DFT results

[DFT-r2SCAN] trigonal Nb2RuN3 [P-3m1, trigonal]: DOS within ~0.2 eV of EF = 0.339 states/eV per atom
[DFT-PBEsol] monoclinic Pt2CoRuSi8 [P2/m, monoclinic], external pressure of 2.5 GPa: computed VBM–CBM gap = 0.00 eV
[SevenNet-0 (machine-learned potential)] monoclinic Cs2PNO6 [Pm, monoclinic]: wavenumber of the lowest-lying optical phonon at the Brillouin zone centre (negative if imaginary) = 23.63 1/cm
[DFT (LDA)] rhombohedral Al2ZnP2I2 [R3m, rhombohedral], external pressure of 4 GPa: DOS within ~0.4 eV of EF = 0.312 states/eV per atom
[DFT-PBE] monoclinic Ga3ScMg2O8 [Cm, monoclinic]: formation enthalpy = -2.35 eV atom⁻¹
[DFT-PBEsol] cubic Pd2PtFe [Fm-3m, cubic]: V/N = 14.4 Å3/atom
[DFT-PBE] orthorhombic Cd5ZnP2BiAs [Amm2, orthorhombic], +3% biaxial strain parallel to (001), zero out-of-plane strain: DOS within ~0.2 eV of EF = 0.111 states/eV per atom
[PBE+D3(BJ)] tetragonal NbScS4 [I-4, tetragonal]: V/N = 25.8 Å3/atom
[TPSS] hexagonal ordered Hf0.5Zr0.5N [P-6m2, hexagonal], +1.6% biaxial strain parallel to (0001), zero out-of-plane strain (remark: doubtful): average electron speed at the Fermi level = 4.775 10⁵ m/s
[DFT-PBEsol] PdNiGeSi [P21/m]: V/N = 13.9 Å3/atom
[DFT-r2SCAN] monoclinic Zn3CuO4 [Cm, monoclinic]: crystal density = 5.708 g/cc, average nearest-neighbour interatomic distance = 1.951 Å, lattice parameter a = 11.88 Å, lattice parameter b = 3.203 Å, cell length c = 5.609 Å, angle between the a and c axes of the conventional cell = 118.0 °
[PW91] Mn2HgSeTe2 [P3m1], on the lattice of Zn2HgSeTe2: magnetization M = 1.62 Bohr magnetons per atom
[rev-vdW-DF2] cubic strontium stannate: V/N = 14.0 Å3/atom; vs lab value: SrSnO3 (Pnma): volume 13.13 Å³/atom (diffraction)
[DFT-PBEsol] monoclinic Zn3SnO4 [Cm, monoclinic]: V/N = 13.1 Å3/atom
[DFT-HSE06] ScAlO3 [R32], +1.5% biaxial strain in the (10-10) plane, other dimensions held (remark: doubtful: the step to a band edge, which was taken from another method's bands, may not hold here): computed minimum vertical band gap = 6.332 eV
[DFT (LDA)] Ga2PAs [P3m1], +1.6% uniaxial strain along [0001], other dimensions held: electron effective mass m* = 0.17 m₀
[DFT-PBE] trigonal TiO2 (titanium dioxide) [P3221, trigonal], (0001) in-plane biaxial strain of -0.8%: V/N = 20.0 Å3/atom; vs lab value: unstrained TiO2 (P42/mnm): volume 10.38 Å³/atom (diffraction)
[SevenNet-0+D3(BJ) (machine-learned potential)] rhombohedral AlInCdO4 [R3m, rhombohedral]: incompressibility = 154 GPa
[DFT-PBEsol] BaSr2Ti3O9 [P-3m1], +1% biaxial strain in the (11-20) plane: computed VBM–CBM gap = 1.76 eV
[DFT-PBEsol] trigonal Al3P2As [P3m1, trigonal]: shear sound speed (polycrystalline) = 3.921 km s⁻¹, Debye temperature ΘD from the average sound velocity = 469.2 K
[revPBE] WS2 (tungsten disulfide), 2D sheet: wavenumber of the lowest-lying optical phonon at the Brillouin zone centre (negative if imaginary) = 286.7 1/cm
[revPBE] orthorhombic MoW2Si6 [C222, orthorhombic], (100) in-plane biaxial strain of +2.4%: strain-induced change in total energy = 22.42 meV/atom, average of the two in-plane principal stresses (tension taken as positive) = 10.43 GPa
[DFT-PBEsol] Ta2VN3 [P-6], -0.8% uniaxial strain along [1-100]: average strain perpendicular to the loading direction = 0.213 %
[vdW-DF-C09] NiPt [P-6m2], +1.2% uniaxial strain along [0001] (remark: doubtful): strain-induced change in total energy = 2.361 meV/atom